First-principles data

compound  symmetry  system  theory  remark  highest optical phonon frequency at Γ [cm⁻¹]  measured
Mo2Ge  P4/nmm  -  GGA-PBEsol  without LO-TO splitting  266  -
AuSn2In  I-4m2  -  GGA-PBEsol  without LO-TO splitting  129  -
Ba1 O8 P2 Ti1  P-3m1, trigonal  -  GGA-PBEsol  without LO-TO splitting  1175  -
yttrium digermanate  C2/m, monoclinic  -  CHGNet 0.3.0+D3(BJ) (machine-learned potential)  without LO-TO splitting  882  -
δ-gallia  -  -  LC-ωPBE+SOC  without LO-TO splitting  756  Ga2O3 (beta (monoclinic), C2/m): highest zone-centre phonon 766.2 cm⁻¹ (single crystal, Raman spectroscopy)
C40 moly disilicide  -  +1.2% biaxial strain in the (10-10) plane  BEEF-vdW  without LO-TO splitting  394  unstrained MoSi2 (I4/mmm): highest zone-centre phonon 440 cm⁻¹ (Raman scattering)
Br4 Cl1 I1 In2  P1, triclinic  -  r²SCAN+D3(BJ)  without LO-TO splitting  243  -
BaAg2PtSi  I4mm  -  HSE  without LO-TO splitting  350  -
pyrite-type SiN2  -  -2.4% biaxial strain in the (001) plane  r²SCAN  without LO-TO splitting  1070  -
Cu1 S2 Sc1  I-42d, tetragonal  +1.12% shear strain between [001] and [110]  GGA-PBEsol  without LO-TO splitting  366  -
Cs2TiSe3  Cmcm  -  HSE  without LO-TO splitting  360  -
wolframite-type nickel(II) molybdate  -  -2% biaxial strain in the (010) plane  r²SCAN  not the ground state; without LO-TO splitting  859  unstrained NiMoO4 (P2/c): highest zone-centre phonon 852 cm⁻¹ (polycrystal, 295 K, Raman spectroscopy)